Simulation summary

trigonal TaWCN (space group P31m) was studied in PBEsol, where its average volume per atom equals 10.5 Å^3/atom.
monoclinic Sn$_2$S$_3$Se (space group Cm) was studied in LDA, where its average volume per atom equals 22.4 Å^3/atom.
hexagonal WN (space group P6$_3$mc) was studied in PET-OMat-S (machine-learned potential), where its average volume per atom equals 11.9 Å^3/atom. In the lab, WN (P-6m2) shows a volume of 10.23 Å³/atom (diffraction).
Within optB88-vdW, ZrSSe (space group P3m1) is found to have an average volume per atom of 24.4 Å^3/atom.